rock-salt AgBr (Fm-3m)
functional: DFT (PBEsol)
shear modulus (Hill average): 10.62 GPa
Young's modulus (Hill average): 29.84 GPa
elastic constant C11: 78.56 GPa
elastic constant C12: 39.14 GPa
elastic constant C44: 6.83 GPa
Poisson's ratio (Hill average): 0.405
lab value: shear modulus = 8.7 GPa (isotropic-solid value), Young's modulus = 25.3 GPa, C11 = 56.3 GPa (cubic, single crystal, 298 K), C12 = 32.7 GPa (300 K), C44 = 7.28 GPa (rock salt, single crystal), Poisson's ratio = 0.398 (rock salt, 298 K, Hill average of single-crystal constants, ultrasonic pulse)

CsRb2Cl3 (P-3m1)
functional: N12
shear modulus (Hill average): 7.52 GPa
Young's modulus (Hill average): 19.09 GPa
elastic constant C11: 22.53 GPa
elastic constant C12: 7.58 GPa
elastic constant C13: 10.35 GPa

CuAlSTe (I212121)
functional: PET-MAD-S 1.6 (machine-learned potential)
shear modulus (Hill average): 29.80 GPa
Young's modulus (Hill average): 77.51 GPa
Poisson's ratio (Hill average): 0.300
longitudinal speed of sound in a polycrystal: 4.761 km/s
transverse speed of sound in a polycrystal: 2.543 km/s
elastic Debye temperature: 299.4 K

TaNb<sub>2</sub>W<sub>2</sub>Mo (Cmmm)
functional: PET-OMAD-S (machine-learned potential)
shear modulus (Hill average): 64.12 GPa
Young's modulus (Hill average): 175.1 GPa
Poisson's ratio (Hill average): 0.365
longitudinal speed of sound in a polycrystal: 4.651 km/s
transverse speed of sound in a polycrystal: 2.142 km/s
elastic Debye temperature: 282.6 K

Ag<sub>3</sub>Sc<sub>2</sub>Au<sub>2</sub>Zn (P-4m2)
functional: SevenNet-l3i5 (machine-learned potential)
shear modulus (Hill average): 21.55 GPa
Young's modulus (Hill average): 60.36 GPa
elastic constant C11: 122.0 GPa
elastic constant C12: 80.14 GPa
elastic constant C13: 96.94 GPa
elastic constant C33: 124.3 GPa

Zr2TaC2N (I4/mmm)
functional: MACE-MPA-0 (machine-learned potential)
shear modulus (Hill average): 179.1 GPa
Young's modulus (Hill average): 444.6 GPa
elastic constant C11: 539.5 GPa
elastic constant C12: 193.6 GPa
elastic constant C13: 139.4 GPa
elastic constant C33: 553.7 GPa

LiCuHfBr<sub>6</sub> (R3)
functional: SevenNet-0 (machine-learned potential)
shear modulus (Hill average): 2.86 GPa
Young's modulus (Hill average): 7.51 GPa
highest zone-centre vibration of the computed cell: 206.3 cm⁻¹
Poisson's ratio (Hill average): 0.313

TaNb<sub>3</sub>BiN<sub>3</sub> (Cm)
functional: PET-OMAD-S (machine-learned potential)
shear modulus (Hill average): 78.20 GPa
Young's modulus (Hill average): 198.1 GPa
Poisson's ratio (Hill average): 0.267
longitudinal speed of sound in a polycrystal: 4.930 km/s
transverse speed of sound in a polycrystal: 2.782 km/s
elastic Debye temperature: 377.0 K

NaGaS<sub>2</sub> (P-3m1)
functional: PET-OMat-S (machine-learned potential)
shear modulus (Hill average): 25.53 GPa
Young's modulus (Hill average): 66.03 GPa
elastic constant C11: 108.0 GPa
elastic constant C12: 46.17 GPa
elastic constant C13: 19.43 GPa
elastic constant C33: 97.91 GPa

MgAgSb (F-43m)
functional: PET-OMAD-S (machine-learned potential)
shear modulus (Hill average): 15.12 GPa
Young's modulus (Hill average): 41.95 GPa
elastic constant C11: 69.08 GPa
elastic constant C12: 58.22 GPa
elastic constant C44: 29.11 GPa
highest zone-centre vibration of the computed cell: 194.4 cm⁻¹
lab value: MgAgSb (I-4c2): Young's modulus = 55 GPa (polycrystal, nanostructure, indentation)

Pt<sub>3</sub>Ni<sub>2</sub>Ag (P4/mmm)
functional: r2SCAN meta-GGA
remark: doubtful
shear modulus (Hill average): 72.58 GPa
Young's modulus (Hill average): 194.5 GPa
elastic constant C11: 333.4 GPa
elastic constant C12: 120.6 GPa
elastic constant C13: 169.0 GPa
elastic constant C33: 245.9 GPa

BiSO (I4/mmm)
functional: SevenNet-0 (machine-learned potential)
shear modulus (Hill average): 20.00 GPa
Young's modulus (Hill average): 55.62 GPa
elastic constant C11: 131.5 GPa
elastic constant C12: 88.04 GPa
elastic constant C13: 60.70 GPa
elastic constant C33: 99.02 GPa

Ca<sub>3</sub>SnPb<sub>2</sub>Se<sub>6</sub> (C2/m)
functional: DFT (PBEsol)
shear modulus (Hill average): 29.79 GPa
Young's modulus (Hill average): 75.35 GPa
highest zone-centre vibration of the computed cell: 172.9 cm⁻¹
energy of mixing from CaPbSe2 and CaSnSe2 in the P4/mmm structure: 0.462 meV/atom
Poisson's ratio (Hill average): 0.265
longitudinal speed of sound in a polycrystal: 3.990 km/s

In<sub>5</sub>GaAlAsSb<sub>6</sub> (Cm)
functional: DFT (PBEsol)
shear modulus (Hill average): 23.46 GPa
Young's modulus (Hill average): 60.24 GPa
highest zone-centre vibration of the computed cell: 302.1 cm⁻¹
energy of mixing from Ga6AlAsSb6 and In6AlAsSb6 in the Imm2 structure: 2.265 meV/atom
Poisson's ratio (Hill average): 0.284
Vickers hardness (empirical estimate): 3.542 GPa

HfSn<sub>2</sub>S<sub>2</sub>Se<sub>4</sub> (P3m1)
functional: rVV10
shear modulus (Hill average): 19.42 GPa
Young's modulus (Hill average): 49.19 GPa
elastic constant C11: 106.9 GPa
elastic constant C12: 27.91 GPa
elastic constant C13: 14.87 GPa

CaCu<sub>2</sub>Au<sub>3</sub> (P6/mmm)
functional: PET-OMAD-S (machine-learned potential)
shear modulus (Hill average): 42.81 GPa
Young's modulus (Hill average): 114.1 GPa
elastic constant C11: 164.0 GPa
elastic constant C12: 85.66 GPa
elastic constant C13: 83.01 GPa
elastic constant C33: 190.2 GPa